Simulation summary

## MgCd4Se2Te3 in Cm
HSE12s results
calculated largest energy gap near the Fermi level: 1.248 eV
calculated ε(lowest unoccupied) − ε(highest occupied): 1.248 eV

## GaAl5P3As3 in Pmm2
HSE results
calculated largest energy gap near the Fermi level: 2.027 eV
calculated ε(lowest unoccupied) − ε(highest occupied): 2.027 eV

## Mg2CuAlSe4 in I-42m
GW (G0W0@r2SCAN) results
calculated largest energy gap near the Fermi level: 2.410 eV
calculated ε(lowest unoccupied) − ε(highest occupied): 2.410 eV

## Sr2H3NO6 in P-62m, P_N center, doped with 16.7% phosphorus
sX-LDA results
calculated largest energy gap near the Fermi level: 4.885 eV
calculated ε(lowest unoccupied) − ε(highest occupied): 4.885 eV

## Zn4In4PO9 in R3m, intermediate defect pair
HSE results
calculated largest energy gap near the Fermi level: 0.581 eV
net μ_spin per cell: 2 μ_B
maximum spin magnetic moment on a single atom: 0.440 μ_B

## RbTe in Pbam
DSH results
calculated largest energy gap near the Fermi level: 2.253 eV
calculated ε(lowest unoccupied) − ε(highest occupied): 2.253 eV

## MgTiNb2O8 in C2, Ta_Nb center (8-fold site), 1 in every 4 substituted
mBJ results
calculated largest energy gap near the Fermi level: 3.659 eV
calculated ε(lowest unoccupied) − ε(highest occupied): 3.659 eV

## Ga2S3 in Cm
mBEEF results
calculated largest energy gap near the Fermi level: 2.017 eV
calculated ε(lowest unoccupied) − ε(highest occupied): 2.017 eV
measured: Ga2S3 (Cc): band gap = 3.2 eV

## GeS2 in P42/nmc, Sn_Ge center, 1 in every 8 substituted
r2SCAN+rVV10 results
calculated largest energy gap near the Fermi level: 1.486 eV
calculated ε(lowest unoccupied) − ε(highest occupied): 1.486 eV
measured: undoped GeS2 (amorphous, glass): optical gap = 3.2 eV (approximate)

## Na2CdSTe in P3m1, N_S center, doped with 25% nitrogen
GGA-PBEsol results
remark: doubtful
calculated largest energy gap near the Fermi level: 0.692 eV

## Ga5Al3P8 in Pm, neutral P-on-Al antisite (site 2 of 3), 32-atom cell
r²SCAN results
calculated largest energy gap near the Fermi level: 0.288 eV
calculated ε(lowest unoccupied) − ε(highest occupied): 0.000 eV

## MgCd2SSe2 in Immm
HSE results
calculated largest energy gap near the Fermi level: 1.095 eV
calculated ε(lowest unoccupied) − ε(highest occupied): 1.095 eV

## Ba2In2O5 in Ima2, Tl_In center (4-fold site), doped with 25% thallium
r2SCANh results
calculated largest energy gap near the Fermi level: 1.770 eV
calculated ε(lowest unoccupied) − ε(highest occupied): 1.770 eV
measured: Ba2In2O5 (Ima2): optical gap = 2.94 eV (at an unstated temperature, by diffuse reflectance spectroscopy, on a polycrystal)

## Sr3SiO5 in P4/ncc, In substituting for Sr (6-fold site), 1 in 12
DD-RSH-CAM results
remark: doubtful
calculated largest energy gap near the Fermi level: 2.817 eV

## gamma-InSe, Ni_In center (site 2 of 2), 1 in every 14 substituted
r2SCAN+rVV10 results
remark: doubtful: the run may have ended in a false, metastable or unconverged electronic or spin state
calculated largest energy gap near the Fermi level: 0.208 eV
measured: undoped InSe (γ, R3m): band gap = 1.25 eV (single crystal, 298 K, PL peak energy, exfoliated multilayer flake about 20 nm thick, photoluminescence)

## TaNbO5 in P2/m, neutral Nb interstitial, 28-atom cell
HSE results
calculated largest energy gap near the Fermi level: 1.394 eV
calculated ε(lowest unoccupied) − ε(highest occupied): 0.000 eV